1. CaGeO3 wollastonite (P-1), Si substitutional on Ge (site 2 of 3), 1 in 6: LDA calculated largest Eg near the Fermi energy 3.576 eV, calculated HOMO-LUMO gap 3.576 eV
2. BaPbHf2O6 (Amm2), Ga substitutional on Pb, 1 in 4: Hartree-Fock calculated largest Eg near the Fermi energy 9.568 eV, calculated HOMO-LUMO gap 9.568 eV
3. SnGe2STe2 (Pm), As substitutional on S (next to 4 Ge and 2 Sn), 1 in 4: optB86b-vdW (remark: doubtful: the cells may differ in a second way, such as a distortion that only some of them made, so their differences needn't come from the stated change) calculated largest Eg near the Fermi energy 0.246 eV
4. ZnInAlTe4 (I-4), Hf substitutional on In, 1 in 5: HSE06 calculated largest Eg near the Fermi energy 1.559 eV, total magnetization of the cell 1 Bohr magnetons, highest spin moment of any atom 0.416 Bohr magnetons
5. Sn3O4 (P21/c), Na substitutional on Sn (3-fold site), 1 in 12: HSE06 calculated largest Eg near the Fermi energy 1.976 eV, calculated HOMO-LUMO gap 0.000 eV [measured: Sn3O4 (P21/c): band gap 2.46 eV (powder, nanostructure, UV-vis diffuse reflectance)]
6. BiCrS3 (P-1), Pb substitutional on Bi, 1 in 6: B3PW91 calculated largest Eg near the Fermi energy 0.655 eV, total magnetization of the cell 17 Bohr magnetons, highest spin moment of any atom 3.072 Bohr magnetons
7. ZrTeHI, Se substitutional on Te in a sheet, 1 in 9: HSEsol calculated largest Eg near the Fermi energy 2.309 eV, calculated HOMO-LUMO gap 2.309 eV
8. In3GaS4 (Pm), neutral S vacancy (site 4 of 4), 32-atom cell: HSE06 calculated largest Eg near the Fermi energy 1.069 eV, calculated HOMO-LUMO gap 1.069 eV
9. w-BN: HSE06 calculated largest Eg near the Fermi energy 6.538 eV, calculated HOMO-LUMO gap 6.538 eV [measured: BN (hexagonal, P63/mmc): band gap 6.4 eV (approximate)]
10. Ruddlesden-Popper Sr2TiO4 (I4/mmm): r2SCANh calculated largest Eg near the Fermi energy 3.297 eV, calculated HOMO-LUMO gap 3.297 eV [measured: band gap 3.33 eV (Ruddlesden-Popper n=1 layered perovskite, tetragonal, powder, UV-Vis diffuse reflectance)]
11. Ag8Te23SI8 (P1): DD-RSH-CAM calculated largest Eg near the Fermi energy 1.863 eV, calculated HOMO-LUMO gap 1.863 eV
12. Ba5Au2O8 (I4/mmm), Co substitutional on Au, 1 in 4: PBEsol (remark: doubtful: two programs disagree under PBEsol) calculated largest Eg near the Fermi energy 0.620 eV